## orthorhombic Al4Cu2Ir [Cmmm]
DFT-HSE06 results
V/N: 14.4 Å3/atom

## hexagonal NiRh2Mo3 [P-6m2]
DFT-r2SCAN results
lowest ω_opt(Γ) (< 0 if imaginary): 68.86 cm-1

## rhombohedral ordered Mg0.6Hg0.4Te [R3m], at 4 GPa
HSEsol results
lowest ω_opt(Γ) (< 0 if imaginary): 14.04 cm-1

## orthorhombic Cu5Si [Cmmm]
DFT-r2SCAN results
lowest ω_opt(Γ) (< 0 if imaginary): 143.7 cm-1

## tetragonal NiMoHfSi2 [I-4m2]
DFT-r2SCAN results
remark: without LO-TO splitting
ω_max(Γ): 513 cm-1

## orthorhombic Zr2VCN2 [Imm2]
DFT-PBEsol results
electronic density of states near the Fermi level (within about 0.2 eV): 0.496 states/eV per atom
VRH shear modulus G: 158.0 GPa
polycrystalline Young's modulus (Hill): 394.0 GPa
polarization-averaged intraband plasma energy: 4.721 eV
(ρλ)_avg over directions: 10.24 10⁻¹⁶ Ω m²
ν_VRH: 0.247

## monoclinic GaTa [P2_1/m]
DFT-PBEsol results
V/N: 16.0 Å3/atom

## chalcopyrite AlCuS2
TASK results
calculated minimum vertical band gap: 2.756 eV
measured: band gap 3.4 eV

## hexagonal BeNaAs [P-6m2]
DFT-PBEsol results
C13: 4.47 GPa
C33: 63.10 GPa
C44: 10.25 GPa
ν_VRH: 0.242

## rhombohedral Al4CdP4Te [R3m]
MACE-MPA-0 (machine-learned potential) results
remark: without LO-TO splitting
ω_max(Γ): 421 cm-1

## tetragonal Al4PBiSb2 [P-4m2]
DFT-PBEsol results
formation energy per atom: -0.12 eV/atom

## monoclinic Ca5SrTe6 [C2/m]
DFT-HSE06 results
calculated minimum vertical band gap: 3.068 eV

## zinc-blende AlAs [F-43m], +2% biaxial strain in the (111) plane
DFT-r2SCAN results
ε(0): 10.5
measured: unstrained AlAs (F-43m): static permittivity 10.06 (300 K, derived from the measured refractive index)

## trigonal Al3InAsSb3 [P3m1]
DFT-PBEsol results
V/N: 28.8 Å3/atom

## tetragonal B7NP6 [I-4m2], -3.6% uniaxial strain along [001]
DFT-HSE06 results
calculated minimum vertical band gap: 1.097 eV
E_strain: 15.88 meV per atom
axial stress under uniaxial loading (tensile positive): -12.94 GPa

## Ta3VC4 [Pm-3m]
HISS results
electronic density of states near the Fermi level (within about 0.4 eV): 0.334 states/eV per atom
highest Γ-point phonon frequency of the simulation cell: 692.6 cm-1
formation energy referenced to the Fm-3m phases of TaC and VC: 52.92 meV per atom

## rhombohedral WRb3O3F3 [R3]
DFT-HSE06 results
remark: without LO-TO splitting
ω_max(Γ): 941 cm-1

## rhombohedral AlGa3PSb3 [R3m]
DFT-HSE06 results
calculated band gap: 0.00 eV

## tetragonal Nb2HfN [P4/nmm]
DFT-HSE06 results
lowest ω_opt(Γ) (< 0 if imaginary): 75.02 cm-1

## tetragonal GaAlTa8Ge2 [P422]
r2SCAN+SOC results
formation energy per atom: -0.34 eV/atom

## cubic GaZnCa2 [Fm-3m]
DFT-HSE06 results
V/N: 25.0 Å3/atom

## tetragonal Co2BaB2 [I4/mmm]
PBEsol+DMFT results
largest long-lived d-shell local moment in the paramagnetic state: 0.080 μB
largest instantaneous d-shell moment m_inst: 1.396 μB
ratio of the quasiparticle effective mass to the band mass: 1.175

## orthorhombic TiLi2K2Te4 [C222]
DFT-r2SCAN results
ε(0): 11.2

## trigonal NbLiO3, at 3 GPa
DFT-r2SCAN results
volumetric change: -2.334 %

## tetragonal ordered CdS0.6Te0.4 [I-4m2], -0.75% uniaxial strain along [001]
DFT-PBEsol results
E_strain: 0.112 meV per atom
axial stress under uniaxial loading (tensile positive): -0.169 GPa

## Sr2Mn3As2O2 [I-4m2]
vdW-DF results
electronic density of states near the Fermi level (within about 0.2 eV): 0.431 states/eV per atom
DOS spin polarization near EF: -33.95 %
largest atomic spin magnetic moment: 4.024 μB
measured: Sr2Mn3As2O2 (I4/mmm): ordered moment 3.4 μB (for Mn, 4 K, neutron powder diffraction)

## trigonal ZrSrP2O8 [P-3]
DFT-PBEsol results
formation energy per atom: -2.87 eV/atom

## rhombohedral HgCdSeTe [R3m], +1% biaxial strain in the (0001) plane
SevenNet-l3i5+D3(BJ) (machine-learned potential) results
V/N: 32.4 Å3/atom

## cubic GaFe [Pm-3m]
DFT-PBEsol results
remark: without LO-TO splitting
ω_max(Γ): 266 cm-1

## tetragonal ordered Sc0.5In0.5N [P4mm]
PET-OMat-S (machine-learned potential) results
remark: without LO-TO splitting
ω_max(Γ): 612 cm-1

## tetragonal ordered BaSe0.5Te0.5 [P4/mmm]
PET-MAD-S 1.6 (machine-learned potential) results
formation energy per atom: -2.26 eV/atom

## Heusler AlCo2Nb
HSE03 results
V/N: 13.2 Å3/atom